Q: What does revPBE give for a neutral H interstitial defect in AlGaO3 (space group #155) (relative to the pure elements, supercell of 40 atoms) (remark: doubtful: it includes the strain energy of another functional's geometry)?
A: The formation energy E_f is 3.8 eV.

Q: What does GGA-PBEsol give for neutral antisite Ti on the Nb sublattice in ordered TiTa0.5Nb0.5Ru2 (space group #166) (supercell size: 32 atoms)?
A: The density of electronic states g(E) within roughly 0.4 eV on either side of the Fermi level is 1.014 states/eV per atom.

Task: estimate the PBEsol+D3 result for a 2D sheet of GeP.
Answer: calculated band gap 1.7 eV

Experiment gives CuSn (P63/mmc) a volume of 19.33 Å³/atom (diffraction).
Q: What does MACE-MPA-0 (machine-learned potential) give for NiAs-type CuSn?
A: The cell volume per atom is 19 Å3/atom.